alpha-Bi₂O₂(SeO₃); HSE06+D3; formation energy from the elements -1.1 eV atom⁻¹; vs experiment: formation enthalpy -902.5 kJ/mol (polycrystal, 298.15 K, solution calorimetry)
Ce₃Pd₃Bi₄ (space group I4̄3d); BEEF-vdW; cell length a 10.170 angstrom; vs experiment: a = 10.058 Å (cubic Y3Sb4Au3 type, XRD)
cubic CoSe2 (space group Pa-3); DFT-r2SCAN; cell length a 5.883 angstrom; vs experiment: a = 5.857 Å (pyrite)
B1 potassium iodide; r2SCAN+D4 (remark: without LO-TO splitting); highest optical phonon frequency at Γ 105 cm^-1; vs experiment: KI (Fm-3m): highest zone-centre phonon 101 cm⁻¹ (film, far-infrared transmission)
orthorhombic La4310 (space group Cmce); HSEsol; spin magnetic moment μS on the nickel atom 1.43 μ_B
diaspore (aluminum oxyhydroxide); AM05; effective isotropic shear modulus μ 120 GPa; orientation-averaged Young's modulus 286 GPa; isotropic Poisson ratio ν 0.195; elastic stiffness coefficient c11 338 GPa; elastic stiffness coefficient c12 91.0 GPa; elastic stiffness coefficient c13 77.9 GPa; vs experiment: shear modulus 117.2 GPa (by Brillouin spectroscopy, on a single crystal)
PbCl2-type stannous chloride; MS2; theoretical Eg^dir 3.64 eV; vs experiment: band gap 3.9 eV (300 K, diffuse reflectance)
Zn2P2S6 (space group C2/m); DFT (LDA); formation energy from the elements -0.5 eV atom⁻¹
CuF (space group F-43m); revPBE+D3; formation energy from the elements -0.5 eV atom⁻¹
inverse spinel cobalt gallate (space group Imma), based on the r²SCAN + U crystal structure; B3LYP; theoretical electronic band gap 2.9 eV; vs experiment: CoGa2O4 (spinel, Fd-3m): optical gap 3.55 eV (single crystal, pseudo-direct, optical absorption)
Heusler Rh₂MnGe; r2SCAN0; cell length a 6.017 angstrom; vs experiment: a = 6.04 Å (L2_1 Heusler, X-ray powder diffraction)
Ag₅SbS₄ (space group Cmc2₁); r2SCAN-L; atomic volume 22 Å³ per atom; vs experiment: volume 20.87 Å³/atom (diffraction)
barium titanium germanate (space group Cmm2); r2SCAN0; electronic part of the relative permittivity (εel) 3.01
gamma-CuI (space group F-43m), on the r2SCAN+rVV10 structure; r2SCAN with spin-orbit coupling, by independent particles and with the shift to HSE06's gap, at 589 nm; refractive index n 2.43; optical anisotropy Δn 0.000; vs experiment: refractive index 2.346 (at 589 nm, 298 K)
MnSO4 (space group Cmcm); optB88-vdW; spin magnetic moment μS on the manganese atom 4.12 μ_B; vs experiment: ordered moment 4.8 μB (orthorhombic, for Mn, 4.2 K)
iridium disulfide (space group Pnma), with r2SCAN cell and atomic positions; G₀W₀@HSE06; theoretical electronic band gap 1.1 eV; vs experiment: optical gap 0.9 eV (300 K, direct)
YMnO3 (space group P63cm), on the r2SCAN+U structure; B3LYP; theoretical Eg^dir 2.89 eV; vs experiment: optical gap 1.35 eV (powder, absorption edge)
RbCu₂VS₄ (space group Ama2), with r2SCAN cell and atomic positions; HSE06 with spin-orbit coupling; theoretical electronic band gap 2.1 eV; vs experiment: band gap 1.45 eV (optical measurement)
skutterudite PrRu₄P₁₂; B3LYP; cell length a 8.159 angstrom; vs experiment: a = 8.049 Å (skutterudite)
vacancy-ordered double perovskite rubidium hexabromostannate; DFT-PBE; atomic volume 37 Å³ per atom
antifluorite Mg2Ge (space group Fm-3m); PBE+D3; εs 22; vs experiment: static permittivity 21.7
BaEr2CuO5 (space group Pnma); PBE+D3; atomic volume 13 Å³ per atom; vs experiment: volume 13.40 Å³/atom (diffraction)
α-NaFeO2-type KBiSe₂; vdW-DF3-opt2; formation energy from the elements -0.8 eV atom⁻¹
antifluorite sodium telluride, lattice parameters and atomic positions from r2SCAN+rVV10; G₀W₀@PBE; theoretical electronic band gap 3.6 eV